First-principles data

At the DFT (PBEsol) level, Tl₂SiF₆ (space group #225) shows a hole conductivity effective mass (directional harmonic mean) of 1.130 m_e. According to DFT (PBE), Hf3ZrS8 (space group P-4m2) has a hole conductivity effective mass (directional harmonic mean) of 0.393 m_e. According to HSE06 hybrid DFT, PtCrRb₄F₁₂ (space group #166) has a max. atomic spin moment ms of 1.733 μ_B. At the PBE+D3(BJ) level, Pb₃ZnO₄ (space group #99) (+1% [100] uniaxial strain) shows a lowest q = 0 optical phonon frequency ν_opt (minus sign if imaginary) of 28.38 cm⁻¹, an average high-frequency dielectric constant of 6.340 and a direction-averaged n(0) of 2.518. At the r2SCAN meta-GGA level, YSb (space group #216) shows a Voigt–Reuss–Hill shear modulus of 4.95 GPa, an isotropic Young's modulus in the Voigt–Reuss–Hill (VRH) scheme of 14.25 GPa, an energy relative to the rock-salt phase of 551.3 meV atom⁻¹, a Poisson's ratio (Voigt–Reuss–Hill average) of 0.441 and a longitudinal acoustic velocity (polycrystalline average) of 3.347 km/s. At the PET-OMat-S (machine-learned potential) level, NbTa (space group #65) shows a bulk elastic modulus of 176 GPa. According to PBE+D3(BJ), Al₄Te₂SeS (space group #156) (under biaxial strain of +1.6% in the (0001) plane) (remark: doubtful) has an average high-frequency dielectric constant of 7.734. At the HSE06@PBE level, HfS₂ (space group #205) shows a calculated smallest direct gap of 1.730 eV. At the DFT (PBE) level, AlLuO₃ (space group #12) (at p = 4 GPa) shows a calculated smallest direct gap of 4.245 eV. According to DFT (PBEsol), AlIn₄PAs₄ (space group #8) (-3% (010) biaxial strain, out-of-plane dimension fixed) has a conduction-band effective mass of 0.04 m_e. At the DFT (PBE) level, InAl₂N₃ (space group #36) (under biaxial strain of +1.5% in the (001) plane) shows a lattice parameter a of 9.981 Å, a lattice parameter b of 5.740 Å, a length of lattice vector c of 5.202 Å, a density ρ of 4.698 g/cc, an avg. NN distance rNN of 1.967 Å and a distance from nitrogen to the closest atom in its first coordination shell of 1.919 Å. According to PBE+D3, hexagonal GaInO₃ (space group #194) has a cell volume per atom of 12.0 Å3/atom. In experiments on GaInO3 (P63/mmc), the volume is 11.42 Å³/atom (diffraction). At the DFT (PBE) level, AuAgHg6 (space group R-3m) (remark: doubtful) shows a density of states within about 0.2 eV of the Fermi energy of 0.320 states/eV per atom. According to SevenNet-0 (machine-learned potential), Ti₂FeS₄ (space group #12) (under biaxial strain of +1% in the (001) plane) has an E_strain of 0.805 meV atom⁻¹ and an average in-plane stress (tensile positive) of 0.774 GPa. At the DFT (PBEsol) level, RbInCu2O4 (space group Amm2) shows a density ρ of 5.939 g/cc, an avg. NN distance rNN of 1.994 Å, a lattice parameter a of 3.832 Å, a lattice parameter b of 3.457 Å, a length of lattice vector c of 16.52 Å and an average nearest-neighbor distance at the 7-coordinate Rb site of 2.635 Å. According to DFT (PBE), ZnCuF₃ (space group #63) (at p = 16 GPa) (remark: doubtful) has a density of states within about 0.2 eV of the Fermi energy of 0.179 states/eV per atom. According to r2SCAN meta-GGA, Nb₄TaHfN₆ (space group #6) has a calculated band gap Eg of 0.00 eV. At the PBE0@PBE level, greenockite (CdS) (+3% [112̄0] uniaxial strain, lateral dimensions fixed) shows a calculated band gap Eg of 2.74 eV. In experiments on unstrained CdS (wurtzite, P63mc), the band gap is 2.42 eV (at Γ). According to PET-OMat-S (machine-learned potential), AlCd₃ (space group #187) has a c11 of 72.49 GPa, a c12 of 43.72 GPa, a c13 of 31.12 GPa, a c33 of 57.45 GPa and a c44 of -2.13 GPa. At the DFT (PBEsol) level, LiI (space group Fm-3m) (at 1 GPa) (remark: without LO-TO splitting) shows a highest-frequency Γ mode without LO–TO splitting of 182 cm⁻¹. As measured, LiI (Fm-3m) has a highest zone-centre phonon of 144 cm⁻¹ (film, far-infrared transmission). At the SevenNet-0 (machine-learned potential) level, TlP (space group Pm-3m) shows an E_form of 0.60 eV/atom. According to DFT-LDA, rock-salt VN has a cell volume per atom of 8.4 Å3/atom. Experimentally, it has a volume of 8.77 Å³/atom (diffraction). According to DFT (PBEsol), In2Ga3AlSb6 (space group P3m1) has a cell volume per atom of 30.7 Å3/atom. According to rev-vdW-DF2, Hg₂SO₄ (space group #13) (under biaxial strain of -1% in the (001) plane) has a hole conductivity effective mass (directional harmonic mean) of 0.499 m_e, an E_strain of 0.767 meV atom⁻¹ and an average in-plane stress (tensile positive) of -0.538 GPa.